First-principles data

Crystal & Symmetry & Theory & Remark & Result & observed \\
\hline
tetragonal YPt$_3$Ga$_4$ & P4/mmm & PET-OMat-S (machine-learned potential) & - & single-crystal elastic constant C44 24.13 GPa; Poisson's ratio (Hill) 0.423; longitudinal wave velocity of the polycrystalline aggregate 3.611 km s⁻¹; isotropic aggregate V$_S$ 1.321 km s⁻¹; Debye characteristic temperature from elastic data 168.2 K & - \\
tetragonal ordered Ba$_{0.5}$Ca$_{0.5}$Mg & P4/mmm & MACE-MPA-0 (machine-learned potential) & - & single-crystal elastic constant C44 19.84 GPa; Poisson's ratio (Hill) 0.227; longitudinal wave velocity of the polycrystalline aggregate 3.825 km s⁻¹; isotropic aggregate V$_S$ 2.273 km s⁻¹; Debye characteristic temperature from elastic data 226.2 K & - \\
RbSrSb & P4/nmm & PET-OMat-S (machine-learned potential) & - & single-crystal elastic constant C44 4.30 GPa; Poisson's ratio (Hill) 0.303; longitudinal wave velocity of the polycrystalline aggregate 2.646 km s⁻¹; isotropic aggregate V$_S$ 1.406 km s⁻¹; Debye characteristic temperature from elastic data 130.0 K & - \\
tetragonal Zr$_2$PdAu & P4/mmm & EAM (force field) & - & single-crystal elastic constant C44 51.02 GPa; Poisson's ratio (Hill) 0.421; longitudinal wave velocity of the polycrystalline aggregate 4.163 km s⁻¹; isotropic aggregate V$_S$ 1.537 km s⁻¹; Debye characteristic temperature from elastic data 190.2 K & - \\
tetragonal LaAu$_4$Ag$_2$ & I4/mmm & PET-MAD-S 1.6 (machine-learned potential) & - & single-crystal elastic constant C44 20.29 GPa; Poisson's ratio (Hill) 0.365; longitudinal wave velocity of the polycrystalline aggregate 3.137 km s⁻¹; isotropic aggregate V$_S$ 1.447 km s⁻¹; Debye characteristic temperature from elastic data 178.2 K & - \\
hexagonal Ta$_2$WN$_3$ & P$\bar{6}$2c & PET-OMat-S (machine-learned potential) & - & single-crystal elastic constant C44 175.0 GPa; Poisson's ratio (Hill) 0.291; longitudinal wave velocity of the polycrystalline aggregate 6.085 km s⁻¹; isotropic aggregate V$_S$ 3.304 km s⁻¹; Debye characteristic temperature from elastic data 488.3 K & - \\
rhombohedral ordered Mg$_{0.6}$Hg$_{0.4}$Se & R3m & PET-OMAD-S (machine-learned potential) & - & single-crystal elastic constant C44 11.42 GPa; Poisson's ratio (Hill) 0.379; longitudinal wave velocity of the polycrystalline aggregate 3.480 km s⁻¹; isotropic aggregate V$_S$ 1.537 km s⁻¹; Debye characteristic temperature from elastic data 171.8 K & - \\
cubic RuPdZn$_2$ & Fm$\bar{3}$m & HSE06 & - & single-crystal elastic constant C44 105.0 GPa; Poisson's ratio (Hill) 0.304; longitudinal wave velocity of the polycrystalline aggregate 5.215 km s⁻¹; isotropic aggregate V$_S$ 2.765 km s⁻¹; Debye characteristic temperature from elastic data 384.5 K & - \\
rhombohedral InAl$_3$Sb$_2$As$_2$ & R3m & vdW-DF2 & - & single-crystal elastic constant C44 23.69 GPa; Poisson's ratio (Hill) 0.239; Vickers hardness (empirical model) 4.045 GPa; longitudinal wave velocity of the polycrystalline aggregate 4.400 km s⁻¹; isotropic aggregate V$_S$ 2.577 km s⁻¹; Debye characteristic temperature from elastic data 272.8 K & - \\
rhombohedral SrCrF$_6$ & R$\bar{3}$ & PET-OMat-S (machine-learned potential) & doubtful: it relaxed to a cell whose proportions differ from the given one's by over 8% & single-crystal elastic constant C44 29.74 GPa; Poisson's ratio (Hill) 0.155; longitudinal wave velocity of the polycrystalline aggregate 3.604 km s⁻¹; isotropic aggregate V$_S$ 2.303 km s⁻¹; Debye characteristic temperature from elastic data 287.1 K & - \\
hexagonal Zr$_4$ZnSnC$_2$ & P$\bar{6}$m2 & MACE-MPA-0 (machine-learned potential) & - & single-crystal elastic constant C44 62.12 GPa; Poisson's ratio (Hill) 0.261; longitudinal wave velocity of the polycrystalline aggregate 5.559 km s⁻¹; isotropic aggregate V$_S$ 3.160 km s⁻¹; Debye characteristic temperature from elastic data 402.4 K & - \\
tetragonal RuAl$_2$ & I4/mmm & r2SCAN & - & single-crystal elastic constant C44 183.0 GPa; Poisson's ratio (Hill) 0.203; longitudinal wave velocity of the polycrystalline aggregate 7.664 km s⁻¹; isotropic aggregate V$_S$ 4.679 km s⁻¹; Debye characteristic temperature from elastic data 642.9 K & RuAl2 (orthorhombic TiSi2 type, Fddd): Debye temperature 520 K (ceramic, from elastic constants, ultrasonic pulse echo) \\
tetragonal Rh$_3$Cu & P4/mmm & MACE-MPA-0 (machine-learned potential) & - & single-crystal elastic constant C44 136.4 GPa; Poisson's ratio (Hill) 0.297; longitudinal wave velocity of the polycrystalline aggregate 5.571 km s⁻¹; isotropic aggregate V$_S$ 2.994 km s⁻¹; Debye characteristic temperature from elastic data 416.4 K & - \\
tetragonal Hf$_2$WAg & P4/mmm & PET-MAD-S 1.6 (machine-learned potential) & - & single-crystal elastic constant C44 73.44 GPa; Poisson's ratio (Hill) 0.313; longitudinal wave velocity of the polycrystalline aggregate 3.776 km s⁻¹; isotropic aggregate V$_S$ 1.970 km s⁻¹; Debye characteristic temperature from elastic data 245.8 K & - \\
rhombohedral LiFe$_2$IO$_6$ & R3 & SevenNet-0 (machine-learned potential) & - & single-crystal elastic constant C44 27.63 GPa; Poisson's ratio (Hill) 0.292; longitudinal wave velocity of the polycrystalline aggregate 4.581 km s⁻¹; isotropic aggregate V$_S$ 2.484 km s⁻¹; Debye characteristic temperature from elastic data 362.9 K & - \\
trigonal MgCrTeO$_6$ & P312 & SevenNet-l3i5 (machine-learned potential) & - & single-crystal elastic constant C44 26.16 GPa; Poisson's ratio (Hill) 0.365; longitudinal wave velocity of the polycrystalline aggregate 5.460 km s⁻¹; isotropic aggregate V$_S$ 2.518 km s⁻¹; Debye characteristic temperature from elastic data 375.6 K & - \\
BaGa2As2 & R-3m & PBEsol & - & single-crystal elastic constant C44 40.86 GPa; Poisson's ratio (Hill) 0.230; longitudinal wave velocity of the polycrystalline aggregate 4.240 km s⁻¹; isotropic aggregate V$_S$ 2.512 km s⁻¹; Debye characteristic temperature from elastic data 281.6 K & - \\
Zr2SnSe3Te3 & P3m1 & rVV10 & - & single-crystal elastic constant C44 5.48 GPa; Poisson's ratio (Hill) 0.306 & - \\
tetragonal Pt$_4$AuCu & P4/mmm & EAM (force field) & - & single-crystal elastic constant C44 55.77 GPa; Poisson's ratio (Hill) 0.395; longitudinal wave velocity of the polycrystalline aggregate 3.757 km s⁻¹; isotropic aggregate V$_S$ 1.564 km s⁻¹; Debye characteristic temperature from elastic data 215.0 K & - \\
RbTaO3 & R-3 & MACE-MPA-0 (machine-learned potential) & - & single-crystal elastic constant C44 19.35 GPa; Poisson's ratio (Hill) 0.289; longitudinal wave velocity of the polycrystalline aggregate 4.068 km s⁻¹; isotropic aggregate V$_S$ 2.215 km s⁻¹; Debye characteristic temperature from elastic data 286.0 K & - \\
trigonal Ir$_2$Si$_3$ & P$\bar{3}$m1 & PET-OMat-S (machine-learned potential) & - & single-crystal elastic constant C44 49.14 GPa; Poisson's ratio (Hill) 0.382; longitudinal wave velocity of the polycrystalline aggregate 4.856 km s⁻¹; isotropic aggregate V$_S$ 2.123 km s⁻¹; Debye characteristic temperature from elastic data 290.6 K & - \\
tetragonal Zr$_2$Sn & I4/mcm & MACE-MPA-0 (machine-learned potential) & - & single-crystal elastic constant C44 67.21 GPa; Poisson's ratio (Hill) 0.279; longitudinal wave velocity of the polycrystalline aggregate 4.832 km s⁻¹; isotropic aggregate V$_S$ 2.675 km s⁻¹; Debye characteristic temperature from elastic data 313.0 K & - \\
tetragonal AgHg$_2$InTe$_4$ & I$\bar{4}$2m & PBEsol & - & single-crystal elastic constant C44 20.56 GPa; Poisson's ratio (Hill) 0.351; longitudinal wave velocity of the polycrystalline aggregate 2.992 km s⁻¹; isotropic aggregate V$_S$ 1.433 km s⁻¹; Debye characteristic temperature from elastic data 148.5 K & - \\
tetragonal AlLa$_2$Y & P4mm & MACE-MPA-0 (machine-learned potential) & - & single-crystal elastic constant C44 30.04 GPa; Poisson's ratio (Hill) 0.266; longitudinal wave velocity of the polycrystalline aggregate 3.576 km s⁻¹; isotropic aggregate V$_S$ 2.019 km s⁻¹; Debye characteristic temperature from elastic data 213.7 K & - \\
CaMgGe & P4/nmm & PBEsol & - & single-crystal elastic constant C44 35.27 GPa; Poisson's ratio (Hill) 0.208; longitudinal wave velocity of the polycrystalline aggregate 5.389 km s⁻¹; isotropic aggregate V$_S$ 3.271 km s⁻¹; Debye characteristic temperature from elastic data 377.4 K & - \\
tetragonal Ti$_2$MoPd & P4/mmm & EAM (force field) & - & single-crystal elastic constant C44 91.91 GPa; Poisson's ratio (Hill) 0.340; longitudinal wave velocity of the polycrystalline aggregate 5.599 km s⁻¹; isotropic aggregate V$_S$ 2.756 km s⁻¹; Debye characteristic temperature from elastic data 360.7 K & - \\
cubic CaLaCoGa & F$\bar{4}$3m & HSE06 & not the ground state & single-crystal elastic constant C44 37.21 GPa; largest local spin magnetic moment μ$_{spin}$ 2.007 μ_B; Poisson's ratio (Hill) 0.241; longitudinal wave velocity of the polycrystalline aggregate 4.141 km s⁻¹; isotropic aggregate V$_S$ 2.418 km s⁻¹; Debye characteristic temperature from elastic data 271.9 K & - \\
rhombohedral Au$_2$InSn & R3m & PET-OMAD-S (machine-learned potential) & - & single-crystal elastic constant C44 16.55 GPa; Poisson's ratio (Hill) 0.468; longitudinal wave velocity of the polycrystalline aggregate 2.699 km s⁻¹; isotropic aggregate V$_S$ 0.658 km s⁻¹; Debye characteristic temperature from elastic data 79.33 K & - \\
WSiC2 & P63mc & SevenNet-l3i5 (machine-learned potential) & - & single-crystal elastic constant C44 39.60 GPa; Poisson's ratio (Hill) 0.377; longitudinal wave velocity of the polycrystalline aggregate 6.618 km s⁻¹; isotropic aggregate V$_S$ 2.937 km s⁻¹; Debye characteristic temperature from elastic data 435.5 K & - \\
cubic CaMgAgY & F$\bar{4}$3m & r2SCAN & - & single-crystal elastic constant C44 27.48 GPa; Poisson's ratio (Hill) 0.300; longitudinal wave velocity of the polycrystalline aggregate 4.098 km s⁻¹; isotropic aggregate V$_S$ 2.188 km s⁻¹; Debye characteristic temperature from elastic data 244.7 K & - \\
PtFe2Ni & R-3m & MACE-MPA-0 (machine-learned potential) & - & single-crystal elastic constant C44 61.66 GPa; Poisson's ratio (Hill) 0.337; longitudinal wave velocity of the polycrystalline aggregate 4.955 km s⁻¹; isotropic aggregate V$_S$ 2.455 km s⁻¹; Debye characteristic temperature from elastic data 348.3 K & - \\
tetragonal HfCr$_2$N & P4/nmm & MACE-MPA-0 (machine-learned potential) & - & single-crystal elastic constant C44 55.00 GPa; Poisson's ratio (Hill) 0.324 & - \\